DFT results

r²SCAN+rVV10 gives KBOS (space group Ima2) a bulk modulus B of 19 GPa.

r²SCAN gives ScCoSb (space group Pnma, no. 62) an atomic volume of 18.0 Å3/atom.

r²SCAN predicts that Mn2BiSb (space group P-3m1) has a net magnetization of 1.91 μB per atom.

r²SCAN, static, by perturbation theory predicts that Cs2ZnSiS4 (space group C2) has a static Kurtz–Perry coefficient d_KP of 1.47 pm/V and a largest static nonlinear optical coefficient d for parallel polarisations of 2.43 pm/V.

r²SCAN gives Ca2EuSiO5 (space group P4mm, no. 99) a calculated band gap of 0.14 eV.

GGA-PBE gives Rb2Mn3F12 (space group C2/m, no. 12) a density ρ of 3.15 g/cm³, an E_compound − E_competing phases of 92 meV per atom and a cohesion energy of 4.10 eV per atom.

r²SCAN predicts that SCBO (space group I-42m, no. 121) has a net magnetization of 0.00 μB per atom.

r²SCAN+rVV10 predicts that CeSnCl6 (space group P-31c, no. 163) has a net magnetization of 0.00 μB per atom.

r²SCAN predicts that VSbO3 (space group R-3, no. 148) has a net magnetization of 0.00 μB per atom.

As measured, K2MnCl6 (Fm-3m) has a density of 2.56 g/cm³ (K2PtCl6 type, powder, X-ray density). GGA-PBE gives potassium hexachloromanganate(IV) (space group Fm-3m, no. 225) a density ρ of 2.36 g/cm³, an E_compound − E_competing phases of -84 meV per atom and a cohesion energy of 3.04 eV per atom.

GGA-PBE gives CrNb2O6 (space group P42/mnm) a density ρ of 5.44 g/cm³, an E_compound − E_competing phases of 28 meV per atom and a cohesion energy of 6.52 eV per atom.

As measured, GeO2 (rutile, P42/mnm) has a band gap of 4.68 eV (10 K, optical absorption). HSE predicts that germanium oxide (space group P2/m, no. 10) has a calculated lowest direct bandgap of 3.84 eV.

r²SCAN+U gives Ba2TiSiO6 (space group P2_1/m, no. 11) an atomic volume of 17.0 Å3/atom.

r²SCAN+U+rVV10 gives spinel mercury chromite a formation enthalpy of -1.83 eV per atom.

In the lab, YCl3 (C2/m) shows a volume of 31.05 Å³/atom (diffraction). GGA-PBE predicts that YCl3 (space group C2/m) has an atomic volume of 36.1 Å3/atom.

DD-RSH-CAM with spin-orbit coupling predicts that Sr2PCl (space group R-3m, no. 166) has a calculated smallest vertical gap relative to the band gap E_g, both from DD-RSH-CAM of 0.18 eV.

r²SCAN predicts that CaBeCO2F4 (space group C2, no. 5) has a net magnetization of 0.00 μB per atom.

r²SCAN gives Ti2Be17 (space group R-3m, no. 166) a net magnetization of 0.00 μB per atom.

GGA-PBE predicts that BaCu2GaS4 (space group Ama2, no. 40) has a net magnetization of 0.00 μB per atom.

r²SCAN gives 12R-Ba4Mn3NbO12 a formation enthalpy of -2.79 eV per atom.

r²SCAN predicts that TcAl2 (space group P-1) has a density ρ of 5.91 g/cm³, an E_compound − E_competing phases of -17 meV per atom, a cohesion energy of 5.00 eV per atom and an electronic density of states at the Fermi level N(E_F) of 0.35 per eV per atom.

r²SCAN predicts that lanthanum vanadate (space group P6_222, no. 180) has a formation enthalpy of -3.22 eV per atom.

r²SCAN+rVV10 gives La2ThSnSe3 (space group Cc, no. 9) a density ρ of 7.49 g/cm³ and a cohesion energy of 5.57 eV per atom.

r²SCAN+U gives Sr3Fe2W2O12 (space group R3) an atomic volume of 12.7 Å3/atom.

GGA-PBE gives KCrTe2 (space group P-3m1, no. 164) a density ρ of 4.80 g/cm³, an E_compound − E_competing phases of -19 meV per atom and a cohesion energy of 3.01 eV per atom.

r²SCAN predicts that HgCdO2 (space group C2/m, no. 12) has a density ρ of 8.83 g/cm³, an E_compound − E_competing phases of -17 meV per atom and a cohesion energy of 2.66 eV per atom.

r²SCANh predicts that BeTiN2 (space group C2/m, no. 12) has a calculated lowest direct bandgap of 1.45 eV and a density ρ of 4.03 g/cm³.

r²SCAN predicts that RbCoF4 (space group P4/mbm) has a calculated band gap of 1.21 eV.

r²SCAN predicts that Sc6NiTe2 (space group P-62m, no. 189) has an atomic volume of 21.6 Å3/atom.

r²SCAN+rVV10 gives K2HgCdP2 (space group Ibam, no. 72) a net magnetization of 0.00 μB per atom.

r²SCAN+rVV10 gives RbV3Sb5 (space group P6/mmm, no. 191) a formation enthalpy of -0.32 eV per atom.

r²SCAN gives CsNaCu6S4 (space group Cm) a net magnetization of 0.00 μB per atom.